{"formula": "NaY2CuS4", "sg": "No. 63", "xc": "PET-MAD-S 1.6 (machine-learned potential)", "remark": "without LO-TO splitting", "top optical phonon [cm-1]": 334}
{"formula": "La2NiIn5Ga5", "sg": "No. 119", "case": "-1.6% biaxial strain in the (001) plane", "xc": "SevenNet-0 (machine-learned potential)", "energy relative to the unstrained cell [meV/atom]": 2.234, "mean in-plane stress, positive in tension [GPa]": -0.913}
{"formula": "ZrIr4In", "sg": "No. 216", "xc": "DFT-LDA", "lattice constant a [Å]": 7.293, "density [g/cm³]": 16.69, "mean distance to the nearest neighbour [Å]": 2.720}
{"formula": "HfPdGe", "sg": "No. 129", "xc": "PET-MAD-S 1.6 (machine-learned potential)", "lowest optical phonon at the zone centre (negative if imaginary) [cm⁻¹]": 57.19}
{"formula": "cadmium chloride", "sg": "No. 225", "xc": "PBE+D3(BJ)", "volume [Å³/atom]": 23, "lab value": "CdCl2 (R-3m): volume = 24.94 Å³/atom (diffraction)"}
{"formula": "NaSr2SiI", "sg": "No. 99", "xc": "vdW-DF-C09", "shear modulus (Hill average) [GPa]": 7.93, "Young's modulus (Hill average) [GPa]": 20.98, "elastic constant C11 [GPa]": 46.01, "elastic constant C12 [GPa]": 18.03, "elastic constant C13 [GPa]": 4.97, "elastic constant C33 [GPa]": 34.92}
{"formula": "Ti5C2N3", "sg": "No. 166", "xc": "GFN1-xTB (tight binding)", "lowest optical phonon at the zone centre (negative if imaginary) [cm⁻¹]": 98.88}
{"formula": "PbMgSSe", "sg": "No. 123", "xc": "PET-OMat-S (machine-learned potential)", "remark": "without LO-TO splitting", "top optical phonon [cm-1]": 178}
{"formula": "MnZnSe2", "sg": "No. 164", "xc": "HSE06 hybrid DFT", "largest spin moment on one atom [μB]": 4.453}
{"formula": "BaPbTiSnO6", "sg": "P4/nmm", "xc": "TPSS", "remark": "doubtful", "mean electron mass [m_e]": 0.48}
{"formula": "SrMgGe", "sg": "No. 216", "xc": "DFT (PBEsol)", "lowest optical phonon at the zone centre (negative if imaginary) [cm⁻¹]": 169.5, "birefringence (extraordinary less ordinary index)": 0.000}
{"formula": "WZ gallium arsenide", "case": "+3.6% uniaxial strain along [11-20], other dimensions held", "xc": "Tersoff (force field)", "lowest optical phonon at the zone centre (negative if imaginary) [cm⁻¹]": 96.85}
{"formula": "SnSi5", "sg": "No. 156", "xc": "PET-MAD-S 1.6 (machine-learned potential)", "energy of formation [eV/atom]": 0.1}
{"formula": "cadmium metastannate", "sg": "No. 12", "case": "-2.4% uniaxial strain along [010]", "xc": "DFT (PBE)", "remark": "doubtful", "hole mass (harmonic mean over directions) [m_e]": 1.188}
{"formula": "GaAlNP", "sg": "No. 25", "xc": "DFT (PBE)", "volume [Å³/atom]": 16}
{"formula": "ordered In0.5Al0.5N", "sg": "No. 8", "case": "+1.6% biaxial strain in the (001) plane, other dimensions held", "xc": "DFT (PBEsol)", "remark": "without LO-TO splitting", "top optical phonon [cm-1]": 727}
{"formula": "ordered WS1.75Te0.25", "sg": "No. 156", "xc": "DFT-LDA", "remark": "doubtful: it includes the strain energy of another functional's geometry", "energy of formation [eV/atom]": -0.9}
{"formula": "Ba3Al2Si2", "sg": "No. 71", "case": "+1.5% biaxial strain in the (100) plane", "xc": "r2SCAN meta-GGA", "lattice constant a [Å]": 4.288, "lattice constant b [Å]": 5.218, "lattice constant c [Å]": 20.25, "density [g/cm³]": 3.827, "mean distance to the nearest neighbour [Å]": 2.981, "shortest distance from Ba to its first shell of neighbours [Å]": 3.530, "lab value": "Ba3Al2Si2 (Immm): a = 4.204, b = 5.081, c = 19.57 Å (diffraction, on the paper's own axes)"}
{"formula": "ordered NiGe0.25Si0.75", "sg": "No. 146", "xc": "r2SCAN meta-GGA", "volume [Å³/atom]": 12}
{"formula": "Bi3GaTe6", "case": "2D slab, on the lattice of Bi3SbTe6", "xc": "DFT (PBEsol)", "calculated band gap [eV]": 0.4}
{"formula": "Sr2HfTiO6", "sg": "No. 38", "xc": "SevenNet-0 (machine-learned potential)", "volume [Å³/atom]": 13}
{"formula": "CaCo2Se4", "sg": "No. 227", "xc": "DFT (PBEsol)", "elastic constant C44 [GPa]": 27.97, "Poisson's ratio (Hill average)": 0.416}
{"formula": "PbSiAs2", "sg": "No. 160", "case": "at 3 GPa", "xc": "r2SCAN+D3(BJ)", "change in volume [%]": -8.954}
{"formula": "PbSrTi2O6", "sg": "No. 123", "case": "on the lattice of BaSrTi2O6", "xc": "DFT (PBEsol)", "mean distance to the nearest neighbour [Å]": 2.132, "mean distance from the Pb site to its 12 nearest neighbours [Å]": 2.797}
{"formula": "yttrium orthoaluminate", "sg": "No. 148", "case": "at 2 GPa", "xc": "DFT (PBEsol)", "lattice constant a [Å]": 5.195, "lattice constant c [Å]": 14.23, "density [g/cm³]": 4.909, "mean distance to the nearest neighbour [Å]": 1.963, "shortest distance from Y to its first shell of neighbours [Å]": 2.159, "longest distance from Y to its first shell of neighbours [Å]": 2.360, "lab value": "YAlO3 (orthorhombic, Pnma): density = 5.35 g/cm³ (single crystal, undoped)"}
{"formula": "Sn2Ge2Se5S3", "case": "2D slab, -2.4% biaxial strain in its plane", "xc": "HSE06@PBE", "remark": "doubtful", "electron affinity [eV]": 5.3}
{"formula": "ordered HgS0.5Te0.5", "sg": "No. 156", "case": "+0.5% biaxial strain in the (0001) plane", "xc": "Stillinger-Weber (force field)", "volume [Å³/atom]": 29}
{"formula": "SnBi2Te4", "case": "sheet, on the lattice of GeBi2Te4", "xc": "DFT (PBEsol)", "remark": "without LO-TO splitting", "top optical phonon [cm-1]": 151}
{"formula": "Ir2CoAl3", "sg": "No. 12", "case": "-1.2% uniaxial strain along [010]", "xc": "DFT (PBE)", "density of states within about 0.4 eV of the Fermi level [states/eV per atom]": 0.320, "spin polarisation near the Fermi level [%]": 15.40, "largest spin moment on one atom [μB]": 0.227}
{"formula": "CrTi2VC4", "sg": "No. 12", "case": "-1.6% biaxial strain in the (100) plane", "xc": "r2SCAN meta-GGA", "volume [Å³/atom]": 9}
{"formula": "B2AsN", "sg": "No. 160", "xc": "DFT (PBEsol)", "volume [Å³/atom]": 10}
{"formula": "InAuAlAs3", "sg": "No. 8", "xc": "PET-OMat-S (machine-learned potential)", "remark": "without LO-TO splitting", "top optical phonon [cm-1]": 317}